Computed values

Ga$_{4}$NP$_{2}$As in P-4m2, No. 115 by DFT (LDA) => volume 17.8 Å³/atom
V$_{4}$InZnC$_{2}$ in P-6m2, No. 187 by WC => volume 12.3 Å³/atom
Ca$_{6}$Te$_{2}$Se$_{3}$ in C2/m, No. 12 by DFT (LDA) => volume 28.5 Å³/atom
KLiS in P6$_{3}$/mmc, No. 194 by MACE-MPA-0 (machine-learned potential) => volume 23.4 Å³/atom
LiZrSe$_{2}$ in P-3m1, No. 164, uniaxial strain ∥ [0001]: -0.75% by DFT (r2SCAN) => volume 20.1 Å³/atom
ZnSb$_{2}$ in Immm, No. 71 by DFT (r2SCAN) => volume 24.7 Å³/atom
ordered Zn$_{0.75}$Hg$_{0.25}$S$_{0.5}$Se$_{0.5}$ in C2, No. 5 by hybrid DFT (HSE06) => volume 22.9 Å³/atom
Mg2La2CuAgP4 in Cm by DFT (PBEsol) => volume 20.7 Å³/atom
Ta$_{2}$W$_{2}$Ru in C2/m, No. 12 by hybrid DFT (HSE06) => volume 16.1 Å³/atom
Cd3MoN4 in Pmn21 by r2SCAN+rVV10 => volume 15.1 Å³/atom
chalcopyrite-type LiPN$_{2}$ by DFT (LDA) => volume 9.1 Å³/atom; vs experimental value: volume 9.31 Å³/atom (diffraction)
YPdAs in Pnma, No. 62 by DFT (r2SCAN) => volume 19.2 Å³/atom
ordered BeZn$_{0.5}$Cd$_{1.5}$Te$_{3}$ in P1, No. 1 by hybrid DFT (HSE06) => volume 29.3 Å³/atom
ZrFeRhGa in F-43m, No. 216, under 3 GPa by DFT (PBEsol) => volume 14.1 Å³/atom
WPtMo$_{2}$S$_{8}$ in P-6m2, No. 187 by GFN1-xTB (tight binding) (remark: doubtful: it relaxed to a cell whose proportions differ from the given one's by over 8%) => volume 17.2 Å³/atom
Na$_{2}$SrPbBr$_{6}$ in R3, No. 146 by PET-OMAD-S (machine-learned potential) => volume 32.9 Å³/atom
zinc telluride (ZnTe) in P6$_{3}$/mmc, No. 194 by DFT (PBEsol) => volume 22.8 Å³/atom; vs experimental value: ZnTe (F-43m): volume 28.08 Å³/atom (diffraction)
Ca$_{3}$VO$_{4}$ in Cmmm, No. 65 by DFT (r2SCAN) (remark: not the ground state) => volume 12.7 Å³/atom
Ga$_{2}$AlAs$_{3}$ in C222$_{1}$, No. 20 by DFT (PBEsol) => volume 22.7 Å³/atom
antiperovskite Sr$_{3}$PbO in Pm-3m, No. 221 by AM05 => volume 27.2 Å³/atom; vs experimental value: volume 27.32 Å³/atom (diffraction)
Co$_{3}$Ag$_{2}$Cu in C2/m, No. 12 by BEEF-vdW => volume 13.9 Å³/atom
HfSn$_{2}$O$_{6}$ in P-31m, No. 162 by DFT (r2SCAN) => volume 12.1 Å³/atom
ordered Cd$_{0.75}$Zn$_{0.25}$Se in I-42m, No. 121 by DFT (PBEsol) => volume 26.5 Å³/atom
Mg3ZnGe2O8 in Cm by DFT (r2SCAN) => volume 9.4 Å³/atom